Calculated properties

[revPBE+D3] beta-PdH: isotropic shear modulus = 54.1 GPa, isotropic Young's modulus = 149 GPa, isotropic Poisson's ratio = 0.376, elastic constant C11 = 246 GPa, elastic constant C12 = 177 GPa, elastic constant C13 = 177 GPa
[revPBE+D3] smithsonite (ZnCO3) (R-3c): isotropic shear modulus = 52.5 GPa, isotropic Young's modulus = 138 GPa, isotropic Poisson's ratio = 0.314, elastic constant C11 = 245 GPa, elastic constant C12 = 113 GPa, elastic constant C13 = 76.2 GPa
[r2SCANh] dolomite CaMg(CO3)2 (R-3): isotropic shear modulus = 48.6 GPa, isotropic Young's modulus = 126 GPa, isotropic Poisson's ratio = 0.292, elastic constant C11 = 216 GPa, elastic constant C12 = 72.8 GPa, elastic constant C13 = 63.2 GPa [measured: shear modulus = 45.7 GPa (dolomite, 298 K, Voigt-Reuss-Hill average), Young's modulus = 116.6 GPa (dolomite), Poisson's ratio = 0.292 (trigonal, 298 K, Hill average from measured single-crystal stiffnesses, ultrasonic pulse), C11 = 206 GPa (Brillouin scattering), C12 = 71 GPa (dolomite), C13 = 57.4 GPa (dolomite, 298 K)]
[LDA] AgAuTe4 (P2/c, #13): isotropic shear modulus = 26.3 GPa, isotropic Young's modulus = 65.2 GPa, isotropic Poisson's ratio = 0.237, elastic constant C11 = 76.3 GPa, elastic constant C12 = 31.8 GPa, elastic constant C13 = 27.4 GPa
[LDA] α-Mg3Bi2 (P-3m1, #164): isotropic shear modulus = 17.6 GPa, isotropic Young's modulus = 46.3 GPa, isotropic Poisson's ratio = 0.319, elastic constant C11 = 68.8 GPa, elastic constant C12 = 36.8 GPa, elastic constant C13 = 23.8 GPa [measured: shear modulus = 13.4 GPa (resonant ultrasound spectroscopy), Young's modulus = 36 GPa (by resonant ultrasound spectroscopy)]
[revTPSS] GaAs: isotropic shear modulus = 42.3 GPa, isotropic Young's modulus = 105 GPa, isotropic Poisson's ratio = 0.239, elastic constant C11 = 106 GPa, elastic constant C12 = 47.2 GPa, elastic constant C13 = 47.2 GPa [measured: shear modulus = 46.6 GPa, Young's modulus = 124 GPa, Poisson's ratio = 0.23, C11 = 118.8 GPa (single crystal, 300 K), C12 = 53.2 GPa]
[HSEsol] beta′-CuZn: isotropic shear modulus = 42.6 GPa, isotropic Young's modulus = 115 GPa, isotropic Poisson's ratio = 0.350, elastic constant C11 = 141 GPa, elastic constant C12 = 121 GPa, elastic constant C13 = 121 GPa [measured: shear modulus = 36.9 GPa (298 K, Hill average of single-crystal elastic constants, ultrasonic), Poisson's ratio = 0.356 (298 K, adiabatic, Hill average of single-crystal elastic constants, ultrasonic), C11 = 129 GPa, C12 = 109.1 GPa (beta-brass, single crystal, 298 K, ultrasonic pulsing); CuZn (bcc): Young's modulus = 98.067 GPa (polycrystal)]
[vdW-DF2] CuH (P63mc): isotropic shear modulus = 23.9 GPa, isotropic Young's modulus = 65.0 GPa, isotropic Poisson's ratio = 0.362, elastic constant C11 = 111 GPa, elastic constant C12 = 64.1 GPa, elastic constant C13 = 61.5 GPa
[r2SCAN+rVV10] CaGeO3 perovskite (Pnma, #62): isotropic shear modulus = 118 GPa, isotropic Young's modulus = 297 GPa, isotropic Poisson's ratio = 0.258, elastic constant C11 = 348 GPa, elastic constant C12 = 130 GPa, elastic constant C13 = 117 GPa [measured: shear modulus = 109.5 GPa (ultrasonic interferometry with synchrotron X-rays)]
[PBE] NaCl-type YbTe: isotropic shear modulus = 27.3 GPa, isotropic Young's modulus = 66.1 GPa, isotropic Poisson's ratio = 0.209, elastic constant C11 = 99.4 GPa, elastic constant C12 = 7.2 GPa, elastic constant C13 = 7.2 GPa
[vdW-DF3-opt2] fluorite CdF2 (Fm-3m, #225): isotropic shear modulus = 30.5 GPa, isotropic Young's modulus = 83.5 GPa, isotropic Poisson's ratio = 0.368, elastic constant C11 = 178 GPa, elastic constant C12 = 69.0 GPa, elastic constant C13 = 69.0 GPa [measured: shear modulus = 33 GPa, Poisson's ratio = 0.358 (fluorite, 295 K, Hill average of single-crystal constants, ultrasonic pulse), C11 = 182.7 GPa (fluorite, single crystal, 300 K, ultrasonic), C12 = 66.2 GPa (fluorite, single crystal, 295 K)]
[revPBE] LaPO4 (P21/c): isotropic shear modulus = 41.4 GPa, isotropic Young's modulus = 108 GPa, isotropic Poisson's ratio = 0.301, elastic constant C11 = 207 GPa, elastic constant C12 = 67.8 GPa, elastic constant C13 = 66.8 GPa [measured: shear modulus = 51 GPa (polycrystal), Young's modulus = 133 GPa (monazite), Poisson's ratio = 0.28 (monazite)]